Crystal  Symmetry  Theory  Result  expt.
Cu1 Nb2  P4/nmm  DFT-r2SCAN  unscreened Drude ħω_p 4.92 eV; minimum principal-axis bare plasma energy ħω_p,min 4.16 eV; lowest plasmon energy 12.03 eV; −ε1/ε2 at 633 nm 0.08; fraction of incident sunlight absorbed by an opaque specimen 38 %; luminous transmittance of a 10 nm thick film 16 %  -
K2 Np1 Pu1 S4  P2/m  r²SCAN+rVV10  depth of the other spin channel's band edge below the valence band maximum 2.30 eV; opposite-spin CBM relative to the overall CBM 0.86 eV  -
Ga1 S1 Y3  Cmcm  r²SCAN+rVV10  elastic constant C11 112 GPa; elastic constant C12 58.3 GPa; elastic constant C13 46.5 GPa; elastic constant C22 99.9 GPa; elastic constant C23 50.6 GPa; elastic constant C33 135 GPa  -
Ac1 Cr4 Mn3 O12  Im-3  r²SCAN+U shifted to the HSE06 gap  long-wavelength refractive index 2.28; high-frequency dielectric constant 5.21; real refractive index (589 nm) 2.37; Abbe number 17; direct absorption edge (α = 1 μm⁻¹) 3.35 eV; calculated onset energy in excess of the band gap Eg 0.00 eV  -
Br6 Cd1 K1 V1  C2/c  r²SCAN+U+rVV10  average K Bader charge 0.86 e; average Cd Bader charge 1.09 e; average V Bader charge 1.66 e; average Br Bader charge -0.60 e  -
Mn1 Ru3 Zr4  P4/mmm  DFT-r2SCAN  product of resistivity and electron mean free path along the least favourable axis 18.8 ×10⁻¹⁶ Ω m²; transport spin polarization 17 %  -
Fe3 Ga1 Li4 O8  R-3m  r²SCAN+U  ΔE to next VB (same spin) 0.00 eV  -
Ba3Ca12Mg  P4/mmm  DFT-r2SCAN  lightness in the CIE L*a*b* color space 85; a* 1; colour coordinate b* 10; colour coordinate C* (CIELAB) 10  -
La1 Pt4 Y1  F-43m  DFT-r2SCAN  ΔHf -1.15 eV atom⁻¹  -
Rb2MnGeTe4  I-42m  r²SCAN+rVV10  electron DOS effective mass 0.43 m0; electron effective density of states (Nc) at 300 K 7.1e+18 cm^-3; energy of the next same-spin conduction band above the lowest conduction band 0.70 eV; effective mass of a hole (m*h) 1.6 m0; DOS effective mass m*_DOS (holes) 2.6 m0; effective valence band density of states (300 K) 1e+20 cm^-3  -
YbPo  Fm-3m  r²SCAN+rVV10  volume 32.9 A^3/atom  volume = 35.00 Å³/atom (diffraction)
Ga2 Li1 Pt2 Th1  P-3m1  DFT-r2SCAN  (Vxx − Vyy)/Vzz at the Ga site 0.00; magnitude of the Ga quadrupole coupling constant 25.8 MHz; maximum gallium nuclear quadrupole resonance (NQR) frequency 12.9 MHz  -
LaNi4Ge2  I4/mcm  DFT-r2SCAN  4s-projected electron count per Ge site in the occupied bands 1.4; centroid of the occupied Ge 4s PDOS (EF = 0) -9.44 eV; 4p-projected electron count per Ge site in the occupied bands 3.1; centroid of the occupied Ge 4p PDOS (EF = 0) -3.83 eV  -
Be1 Cl2 H12 N4  Pna21  r²SCAN+rVV10  mean Bader atomic volume of beryllium 1.5 Å3; mean Bader atomic volume of nitrogen 16.1 Å3; mean Bader atomic volume of hydrogen 3.6 Å3; mean Bader atomic volume of chlorine 35.0 Å3  -
Ca2 Sn6 Zn3  Cmcm  DFT-r2SCAN  product of resistivity and electron mean free path along the least favourable axis 50.8 ×10⁻¹⁶ Ω m²  -
Ca2 O8 Zr3  C2/m  r²SCAN shifted to the HSE06 gap  direct absorption edge (α = 1 μm⁻¹) 5.81 eV; calculated onset energy in excess of the band gap Eg 0.42 eV; direct absorption edge (α = 10 μm⁻¹) 5.99 eV; direct contribution to the absorption coefficient at 589 nm 0.00 per μm; theoretical maximum power conversion efficiency of a 0.5 μm thick solar cell from direct absorption 0.0 %  -
Cr1 Cs2 I6 Sr1  C2/m  r²SCAN+U+rVV10  m(Cr) 3.76 μB  -
B1 K1 O8 P2 Sr1  Cc  DFT-r2SCAN  potassium electric field gradient (Vzz) 1.54 ×10²¹ V/m²; (Vxx − Vyy)/Vzz at the K site 0.70; magnitude of the K quadrupole coupling constant 2.25 MHz; maximum potassium nuclear quadrupole resonance (NQR) frequency 1.21 MHz; strontium electric field gradient (Vzz) -7.52 ×10²¹ V/m²; (Vxx − Vyy)/Vzz at the Sr site 0.40  -
Sc3 Zn8  Immm  DFT-r2SCAN  absorptive part of the interband relative permittivity at 0.5 eV 52; absorptive part of the interband relative permittivity at 0.75 eV 47; absorptive part of the interband relative permittivity at 1 eV 36; absorptive part of the interband relative permittivity at 1.25 eV 26; absorptive part of the interband relative permittivity at 1.5 eV 18; absorptive part of the interband relative permittivity at 2 eV 11  -
La1 Rh2 Si2  I4/mmm  DFT-r2SCAN  silicon electric field gradient (Vzz) 2.08 ×10²¹ V/m²; (Vxx − Vyy)/Vzz at the Si site 0.00  -
SrCuCmSe3  Cmcm  r²SCAN+rVV10 shifted to the HSE06 gap  refractive index at 589 nm for light polarized along a 2.90; refractive index n along [010] at λ = 589 nm 2.80; RI at 589 nm (along c) 2.92  -
As1 Fe1 K1  P4/nmm  r²SCAN+rVV10  E_above_hull 28 meV/atom; cohesive energy per atom 3.34 eV atom⁻¹; density ρ 4.18 g/cm^3  -
Cl8 Cu2 Pu1  P-1  r²SCAN+rVV10 shifted to the HSE06 gap  index of refraction at 589 nm for light polarized 43° from the c-axis 1.96; index of refraction at 48° to the b-axis for a wavelength of 589 nm 2.28; index of refraction at 46° to the b-axis for a wavelength of 589 nm 2.45  -
Cs1 Sb1 Te2  P21/c  r²SCAN+rVV10  cesium electric field gradient (Vzz) 2.99 ×10²¹ V/m²; (Vxx − Vyy)/Vzz at the Cs site 0.43; magnitude of the Cs quadrupole coupling constant 0.248 MHz; maximum cesium nuclear quadrupole resonance (NQR) frequency 0.052 MHz; antimony electric field gradient (Vzz) -16.2 ×10²¹ V/m²; (Vxx − Vyy)/Vzz at the Sb site 0.77  -
Cr1 Nb1 Se5  P21/m  r²SCAN+rVV10  bulk elastic modulus 42 GPa  -
Al2 La1 Ni2  Fddd  DFT-r2SCAN  absorptive part of the interband relative permittivity at 0.5 eV 107; absorptive part of the interband relative permittivity at 0.75 eV 52; absorptive part of the interband relative permittivity at 1 eV 30; absorptive part of the interband relative permittivity at 1.25 eV 22; absorptive part of the interband relative permittivity at 1.5 eV 17; absorptive part of the interband relative permittivity at 2 eV 13  -
Ag2 Ca2 Zn1  P4/mbm  DFT-r2SCAN  optical reflectivity R at 450 nm 71 %; optical reflectivity R at 550 nm 73 %; optical reflectivity R at 633 nm 77 %; optical reflectivity R at 650 nm 78 %  -
Bi1 In1 La4 N1  Cmcm  r²SCAN+rVV10  mean Bader atomic volume of lanthanum 26.0 Å3; mean Bader atomic volume of indium 45.7 Å3; mean Bader atomic volume of bismuth 47.8 Å3; mean Bader atomic volume of nitrogen 15.6 Å3  -
Cu6 Fe1 Pd5  Immm  DFT-r2SCAN  product of resistivity and electron mean free path along the least favourable axis 14.3 ×10⁻¹⁶ Ω m²; transport spin polarization 53 %  -
Mn1 O5 P1  C2/c  r²SCAN+U  maximum spin moment within an atomic sphere 2.56 μB  -
Cu2 La3 Ni4  C2/m  DFT-r2SCAN  La 5d PDOS at EF (states/eV/La atom) 0.70; La 4f PDOS at EF (states/eV/La atom) 0.049; Ni 3d PDOS at EF (states/eV/Ni atom) 0.57; Cu 3d PDOS at EF (states/eV/Cu atom) 0.11  -
Fe1 Ge1 Rh1  P4/nmm  DFT-r2SCAN  maximum spin moment within an atomic sphere 2.83 μB  -